LaTaN2O in Fmm2 by LDA -> volume 12.7 Å³ per atom
CuS (copper(II) sulphide) in F-43m by OFR2 -> volume 17.0 Å³ per atom [experiment: CuS (P63/mmc): volume 16.82 Å³/atom (55 K, diffraction)]
CaSiGeO5 in C2/c by r²SCAN -> volume 10.8 Å³ per atom
Cu2CdSnS2Te2 in Fmm2, at 2 GPa by PET-OMat-S (machine-learned potential) -> volume 25.2 Å³ per atom
NaAgGa2Te4 in I-4 by SOGGA -> volume 31.3 Å³ per atom
A15 Nb3Au by MS-PBEl -> volume 17.5 Å³ per atom [experiment: volume 17.73 Å³/atom (diffraction)]
CaY2SnO6 in R3, under biaxial strain of +4.5% in the (10-10) plane by MACE-MPA-0 (machine-learned potential) -> volume 15.1 Å³ per atom
LaNbO4 (lanthanum orthoniobate) in Cmc2_1 by HSE -> volume 13.6 Å³ per atom [experiment: LaNbO4 (C2/c): volume 13.85 Å³/atom (diffraction)]